Simulation summary

## Ca2SiS4 [P21/m]
MS-B86bl results
reciprocal of the direction-averaged inverse hole effective mass: 0.899 m₀

## 2H-tungsten(IV) telluride, at 4 GPa
rev-vdW-DF2 results
remark: doubtful
reciprocal of the direction-averaged inverse hole effective mass: 1.213 m₀

## Fe$_{2}$P$_{2}$N$_{3}$Br$_{3}$ [P1, #1]
MS0 results
remark: doubtful
reciprocal of the direction-averaged inverse hole effective mass: 3.062 m₀

## chalcopyrite ZnGeP2 [I-42d], -1% biaxial strain in the (110) plane
GGA-PBEsol results
reciprocal of the direction-averaged inverse hole effective mass: 0.200 m₀
energy relative to the unstrained structure: 2.332 meV per atom
average in-plane normal stress (+ tensile, − compressive): -1.844 GPa
expt.: unstrained ZnGeP2 (chalcopyrite, I-42d): hole mass = 0.5 m_e

## NiPS3 [C2/m], +3% uniaxial strain along [100], other dimensions held
r²SCAN+rVV10 results
reciprocal of the direction-averaged inverse hole effective mass: 0.998 m₀
largest local magnetic moment (spin contribution): 1.375 μB
energy relative to the unstrained structure: 7.274 meV per atom
uniaxial normal stress (compression negative): 4.226 GPa
expt.: unstrained NiPS3 (C2/m): ordered moment = 1.05 μB (for Ni, by neutron diffraction)

## NaAg$_{3}$HfTe$_{4}$ [P$\bar{4}$3m, #215], +0.8% uniaxial strain along [001]
LDA results
reciprocal of the direction-averaged inverse hole effective mass: 0.521 m₀

## BaCdAsF [P4/nmm, #129], -1.5% uniaxial strain along [001]
LDA results
reciprocal of the direction-averaged inverse hole effective mass: 0.342 m₀
energy relative to the unstrained structure: 0.682 meV per atom
uniaxial normal stress (compression negative): -0.660 GPa

## chalcopyrite copper gallium ditelluride, -1.5% uniaxial strain along [100]
LDA results
reciprocal of the direction-averaged inverse hole effective mass: 0.094 m₀
energy relative to the unstrained structure: 0.914 meV per atom
uniaxial normal stress (compression negative): -0.740 GPa
expt.: CuGaTe2 (I-42d): hole mass = 0.65 m_e (powder, doped, 300 K, density-of-states mass from measured Seebeck and Hall data)

## Ca$_{5}$P$_{8}$ [C2/m, #12], +1% biaxial strain in the (001) plane
LDA results
reciprocal of the direction-averaged inverse hole effective mass: 0.620 m₀

## LiNbO3-type ZnGeO3 [R3c]
optB86b-vdW results
reciprocal of the direction-averaged inverse hole effective mass: 2.452 m₀

## La$_{2}$CCl$_{2}$ [P$\bar{3}$m1, #164]
LDA+U results
remark: doubtful: the gap is so narrow that the bands may be inverted
reciprocal of the direction-averaged inverse hole effective mass: 1.745 m₀

## GaB$_{4}$As$_{3}$PSb [P1, #1], +1% biaxial strain in the (100) plane
r²SCAN results
reciprocal of the direction-averaged inverse hole effective mass: 0.222 m₀
energy relative to the unstrained structure: 2.705 meV per atom
average in-plane normal stress (+ tensile, − compressive): 2.779 GPa

## Rb$_{2}$GeBr$_{2}$I$_{2}$ [I4/mmm, #139]
LDA (VWN) results
reciprocal of the direction-averaged inverse hole effective mass: 0.180 m₀

## In$_{3}$Al$_{3}$P$_{2}$As$_{4}$ [P3m1, #156]
GGA-PBEsol results
reciprocal of the direction-averaged inverse hole effective mass: 0.143 m₀
median of the optical transition energies: 3.899 eV

## YGaO$_{3}$ [Pm$\bar{3}$m, #221]
r²SCAN results
reciprocal of the direction-averaged inverse hole effective mass: 0.820 m₀

## Ba$_{3}$ZnP$_{2}$O [P4/mmm, #123]
GGA-PBEsol results
reciprocal of the direction-averaged inverse hole effective mass: 0.297 m₀
elastic stiffness c11: 59.05 GPa
elastic stiffness c12: 23.28 GPa
elastic stiffness c13: 16.41 GPa
elastic stiffness c33: 145.3 GPa

## C$_{6}$Al$_{2}$Cl$_{10}$N$_{2}$S$_{4}$ [P$\bar{1}$, #2], +2% uniaxial strain along [001], other dimensions held
rVV10 results
remark: doubtful
reciprocal of the direction-averaged inverse hole effective mass: 2.969 m₀

## Na$_{3}$Ba$_{3}$As$_{2}$Bi [P$\bar{6}$2m, #189], at 1.5 GPa
LDA results
reciprocal of the direction-averaged inverse hole effective mass: 0.201 m₀

## Zr$_{3}$HfO$_{8}$ [Pmm2, #25], +3% shear strain between [100] and [010]
r²SCAN results
remark: doubtful
reciprocal of the direction-averaged inverse hole effective mass: 1.221 m₀

## Cs$_{2}$CdGeO$_{4}$ [I$\bar{4}$, #82]
LDA results
remark: doubtful
reciprocal of the direction-averaged inverse hole effective mass: 2.573 m₀

## C8H22N2O20 [P-1], at 1.5 GPa
rev-vdW-DF2 results
remark: doubtful: the cell's symmetry or starting geometry may have kept it from a lower structure
reciprocal of the direction-averaged inverse hole effective mass: 3.063 m₀

## ZrTi$_{2}$Pt$_{3}$Si$_{3}$ [P3m1, #156], +2% biaxial strain in the (0001) plane
GGA-PBEsol results
reciprocal of the direction-averaged inverse hole effective mass: 0.634 m₀
energy relative to the unstrained structure: 12.89 meV per atom
average in-plane normal stress (+ tensile, − compressive): 5.946 GPa

## C$_{2}$H$_{4}$N$_{2}$O$_{2}$ [P2$_{1}$/c, #14], at 1.5 GPa
LDA results
reciprocal of the direction-averaged inverse hole effective mass: 2.508 m₀

## GaAl$_{5}$SbAs$_{5}$ [Pmm2, #25], +1.5% shear strain between [100] and [010]
r²SCAN+rVV10 results
reciprocal of the direction-averaged inverse hole effective mass: 0.278 m₀

## vacancy-ordered double perovskite K$_{2}$SnI$_{6}$ [Fm$\bar{3}$m, #225]
r²SCAN results
remark: doubtful
reciprocal of the direction-averaged inverse hole effective mass: 0.863 m₀

## C$_{5}$H$_{12}$O$_{4}$ [I$\bar{4}$, #82], at 6 GPa
r²SCAN+D3(BJ) results
reciprocal of the direction-averaged inverse hole effective mass: 1.958 m₀

## RbNaZn$_{3}$O$_{4}$ [Cm, #8]
GGA-PBEsol results
remark: doubtful
reciprocal of the direction-averaged inverse hole effective mass: 1.052 m₀

## C$_{6}$H$_{6}$S$_{6}$ [P2$_{1}$/c, #14], +1.6% uniaxial strain along [010]
r²SCAN+D3(BJ) results
reciprocal of the direction-averaged inverse hole effective mass: 3.720 m₀

## Zn$_{2}$GeSiN$_{4}$ [I$\bar{4}$2m, #121]
r²SCAN results
reciprocal of the direction-averaged inverse hole effective mass: 1.251 m₀

## Cs$_{2}$GeCl$_{5}$Br [I4mm, #107], -1.5% uniaxial strain along [001]
HSE06 results
remark: doubtful
reciprocal of the direction-averaged inverse hole effective mass: 1.687 m₀

## In$_{2}$SnI$_{4}$ [C2/m, #12]
GGA-PBEsol results
reciprocal of the direction-averaged inverse hole effective mass: 0.619 m₀

## TaNb$_{2}$PO$_{10}$ [Cm, #8], at 8 GPa
GGA-PBEsol results
reciprocal of the direction-averaged inverse hole effective mass: 2.194 m₀